{"compound": "Ca₂AuN (calcium gold nitride)", "space_group": "Cmcm", "method": "PET-OMat-S (machine-learned potential)", "mean atomic volume [A^3/atom]": 20.2, "measured": "volume 19.89 Å³/atom (diffraction)"}
{"compound": "Sn₃GeS₄Se₄", "system": "isolated sheet", "method": "optPBE-vdW", "electron affinity χ [eV]": 5.60}
{"compound": "Co₄Ag₄CuRu₃ intermetallic", "space_group": "Cm", "method": "r²SCAN", "net magnetization [μ_B/atom]": 1.02}
{"compound": "La₂Y₃ intermetallic", "space_group": "R3̄m", "system": "(0001) face, 14.5 Å film", "method": "HSE", "calculated E_gap [eV]": 0.00}
{"compound": "CoIn₂O₄ (cobalt indium oxide)", "space_group": "Fd3̄m", "method": "r2SCAN+rVV10", "largest atomic spin magnetic moment [μB]": 2.590}
{"compound": "LiCuIn₂S₄ (lithium copper indium sulfide)", "space_group": "I4̄", "system": "neutral lithium vacancy (V_Li), 40-atom cell, from the pure elements", "method": "r²SCAN", "formation energy E_f [eV]": 3.17}
{"compound": "ZrTi7O4", "space_group": "P3m1", "method": "r²SCAN", "formation enthalpy [eV atom⁻¹]": -1.97}
{"compound": "Mo3VSe7Te", "space_group": "Cm", "system": "sheet, 2 layers", "method": "rVV10", "remark": "doubtful", "workfunction [eV]": 5.57}
{"compound": "Tl₂TcCl₆ (thallium technetium chloride)", "space_group": "Fm3̄m", "system": "neutral thallium-on-technetium antisite defect (Tl_Tc), 36-atom cell, from the pure elements", "method": "MACE-MPA-0 (machine-learned potential)", "formation energy E_f [eV]": 1.07}
{"compound": "Mg₁₄YSn intermetallic", "space_group": "Amm2", "method": "rSCAN", "D(E) averaged from about 0.4 eV below to about 0.4 eV above EF [states/eV per atom]": 0.421}
{"compound": "Al₃Ga₄P₃Sb₄", "space_group": "R3m", "method": "GGA-PBEsol", "elastic tensor component C33 [GPa]": 127.8, "elastic tensor component C44 [GPa]": 30.94, "Poisson's ratio (Voigt–Reuss–Hill average)": 0.269, "empirically estimated Vickers hardness [GPa]": 5.089}
{"compound": "CdRb₂FCl₃", "space_group": "Immm", "system": "(010) face, 12.9 Å film", "method": "HSE", "calculated E_gap [eV]": 4.77}